Q: What does DFT-r2SCAN give for orthorhombic platinum monogermanide?
A: The mean atomic volume is 16.4 Å3/atom.
As measured, PtGe (Pnma) has a volume of 16.08 Å³/atom (diffraction).

Q: What does r2SCANh give for Cd4As2I3 (Pa-3)?
A: The mean atomic volume is 31.4 Å3/atom.
In experiments on it, the volume is 30.46 Å³/atom (diffraction).